DFT results

We ran PBEsol on CrRb3F6 in I4/mmm, no. 139 and found that its average volume per atom is 19 A^3/atom.
We ran rev-vdW-DF2 on RePtSe4 in P3m1, no. 156 and found that its average volume per atom is 22 A^3/atom.
When Ge2Sb2Se5 in Cm, no. 8 (+1.6% isotropic strain within the (010) plane) is calculated with optB88-vdW, the average volume per atom is 29 A^3/atom.
We ran r2SCAN+rVV10 on PbAl2B2O7 in R32 and found that its average volume per atom is 14 A^3/atom.
We ran LDA on CSi7 in P-4m2, no. 115 and found that its average volume per atom is 17 A^3/atom.
When HfSiC2 in R3m, no. 160 (-1% isotropic strain within the (0001) plane) is calculated with PBEsol, the average volume per atom is 13 A^3/atom.
We ran rev-vdW-DF2 on Sn5CdO6 in Cmm2, no. 35 and found that its average volume per atom is 17 A^3/atom.
We ran GFN1-xTB (tight binding) on 3C-SiC in F-43m (+1.5% biaxial strain in the (110) plane) and found that its average volume per atom is 12 A^3/atom. Experimentally, unstrained SiC (F-43m) has a volume of 10.35 Å³/atom (diffraction).
We ran PET-OMAD-S (machine-learned potential) on Mg2AsBr in R-3m, no. 166 (+1% isotropic strain within the (10-10) plane) and found that its average volume per atom is 23 A^3/atom.
We ran PBEsol on ReSb4 in P-1, no. 2 (-1% isotropic strain within the (100) plane) and found that its average volume per atom is 26 A^3/atom.
We ran PBE on WZrN2 in P-6m2, no. 187 and found that its average volume per atom is 11 A^3/atom.
We ran r2SCAN on Sn2Si3CGe4 in Imm2, no. 44 and found that its average volume per atom is 21 A^3/atom.
We ran SevenNet-l3i5 (machine-learned potential) on VWGeSi3 in P4mm, no. 99 and found that its average volume per atom is 14 A^3/atom.
We ran PBEsol on VNbC in P3m1, no. 156 and found that its average volume per atom is 12 A^3/atom.
We ran GFN1-xTB (tight binding) on MoSSe in P63mc, no. 186 (uniaxially strained by -0.8% along [1-100]) (remark: doubtful: it relaxed to a cell whose proportions differ from the given one's by over 8%) and found that its average volume per atom is 19 A^3/atom.
When AuZn3 in R-3m is calculated with PBEsol, the average volume per atom is 15 A^3/atom. In experiments on AuZn3 (Pm-3n), the volume is 15.43 Å³/atom (diffraction).
We ran PBE+D3(BJ) on HfSSe in P21/m, no. 11 and found that its average volume per atom is 23 A^3/atom.
We ran rVV10 on ordered Ta0.5Nb0.5MoS4 in Pm, no. 6 (uniaxially strained by -2.4% along [010]) and found that its average volume per atom is 19 A^3/atom.
We ran PBE on corundum-type Ga2O3 and found that its average volume per atom is 10 A^3/atom. Experiment gives Ga2O3 (C2/m) a volume of 10.44 Å³/atom (273 K, diffraction).
When fluorite-type SrCl2 in Fm-3m, no. 225 is calculated with PBE, the average volume per atom is 29 A^3/atom. In the lab, it shows a volume of 28.30 Å³/atom (diffraction).
When Fe3Ni5Zn2 in P4/mmm (-1.5% biaxial strain in the (001) plane) is calculated with PBE, the average volume per atom is 11 A^3/atom.
When Zr2W3Hf3C4 in P3m1, no. 156 (+2.4% isotropic strain within the (0001) plane) is calculated with PBEsol, the average volume per atom is 15 A^3/atom.
When Pb6S5Se in C2/m (at 8 GPa) is calculated with PBEsol, the average volume per atom is 23 A^3/atom.
When cubic SrZrO3 in Pm-3m is calculated with PBE, the average volume per atom is 15 A^3/atom. In the lab, SrZrO3 (Pnma) shows a volume of 13.79 Å³/atom (diffraction).
We ran PET-OMAD-S (machine-learned potential) on SbNb2AsO10 in Pm, no. 6 and found that its average volume per atom is 13 A^3/atom.
When SrHfO3 in Imma is calculated with PBEsol, the average volume per atom is 13 A^3/atom.
We ran PET-OMat-S (machine-learned potential) on Zn2CuNi in Pmmm, no. 47 (-2.4% isotropic strain within the (010) plane) and found that its average volume per atom is 12 A^3/atom.
We ran GFN1-xTB (tight binding) on Ga2In2N3As in P3m1, no. 156 (at 2 GPa) and found that its average volume per atom is 16 A^3/atom.
We ran rev-vdW-DF2 on MgGe3O4 in P4mm, no. 99 and found that its average volume per atom is 15 A^3/atom.
We ran PBEsol on LiPO3 in R-3c, no. 167 and found that its average volume per atom is 11 A^3/atom. As measured, LiPO3 (P21/c) has a volume of 11.91 Å³/atom (diffraction).
We ran MACE-MPA-0 (machine-learned potential) on Ta2Li16N8O in R-3, no. 148 (-1.5% isotropic strain within the (0001) plane) and found that its average volume per atom is 10 A^3/atom.
We ran SevenNet-l3i5 (machine-learned potential) on Al8NiCuTa2 in P4/mmm, no. 123 and found that its average volume per atom is 18 A^3/atom.